DFT results

1. CoNi3Si4 in R3, -1.5% biaxial strain in the (0001) plane: DFT (r2SCAN) volume 11 Å³/atom
2. trigonal CoRh in P3̄m1, -1% strain applied along the [112̄0] axis: DFT-PBE volume 13 Å³/atom
3. hexagonal Cr₃Nb₁₀Si in P6₃/mmc: DFT-PBE volume 17 Å³/atom
4. tetragonal Sn₅SSeTe₃ in I4mm: DFT-PBE volume 31 Å³/atom
5. HfTi3O8 in C2/m, +1% biaxial strain in the (100) plane: PET-MAD-S 1.6 (machine-learned potential) volume 11 Å³/atom
6. orthorhombic AlMgB₂C₂ in Pmm2: PET-OMat-S (machine-learned potential) volume 11 Å³/atom
7. corundum-type gallium(III) oxide, -2% strain applied along the [0001] axis: GFN1-xTB (tight binding) volume 10 Å³/atom [measured: unstrained Ga2O3 (C2/m): volume = 10.44 Å³/atom (273 K, diffraction)]
8. rock salt lead(II) sulfide, relaxed from the rocksalt structure: DFT-PBEsol volume 26 Å³/atom [measured: volume = 26.06 Å³/atom (250 K, diffraction)]
9. trigonal MnLi₂N₂ in P3̄m1, -1.5% strain applied along the [11̄00] axis: LAK volume 8 Å³/atom
10. monoclinic In₅AuNi₂Pd₂ in Pm, biaxial ε_∥ = -1%, (001) plane: PET-MAD-S 1.6 (machine-learned potential) volume 18 Å³/atom
11. CoNiB in Fmmm, -3.6% biaxial strain in the (100) plane: DFT-PBEsol volume 8 Å³/atom
12. stishovite (silica): DFT (LDA) volume 8 Å³/atom [measured: volume = 7.75 Å³/atom (diffraction)]
13. KLaHf2O6 in Fm-3m: r2SCAN+D3(BJ) volume 14 Å³/atom
14. rhombohedral VScAs₂ in R3̄m, biaxial ε_∥ = +0.8%, (0001) plane: DFT-PBEsol volume 18 Å³/atom
15. In2SiO5 in Pnma: DFT-PBE volume 14 Å³/atom
16. trigonal Ga₂In₂Se₃Te in P3m1: rev-vdW-DF2 volume 29 Å³/atom
17. tetragonal lutetium oxychloride (LuOCl) in P4/nmm: DFT-PBE volume 17 Å³/atom
18. monoclinic GeBiSbTe₄ in P2, biaxial ε_∥ = -2.4%, (001) plane: DFT (LDA) volume 31 Å³/atom
19. tetragonal VTaSe₅ in I4mm: DFT-PBE volume 38 Å³/atom
20. tetragonal Ga₆SrNa in P4/mmm: r2SCAN+D3(BJ) volume 20 Å³/atom
21. Sb in Pm-3m: DFT-PBE volume 30 Å³/atom [measured: volume = 31.55 Å³/atom (diffraction)]
22. tetragonal silver indium selenide (AgInSe₂) in I4/mcm: DFT (LDA) volume 22 Å³/atom [measured: AgInSe2 (I-42d): volume = 27.27 Å³/atom (diffraction)]
23. cubic calcium ruthenium trioxide in Pm3̄m: DFT (r2SCAN) volume 12 Å³/atom [measured: CaRuO3 (Pnma): volume = 11.29 Å³/atom (diffraction)]
24. CsCl-type PdMg, +3% strain applied along the [001] axis: DFT (LDA) volume 15 Å³/atom [measured: unstrained PdMg (Pm-3m): volume = 15.78 Å³/atom (diffraction)]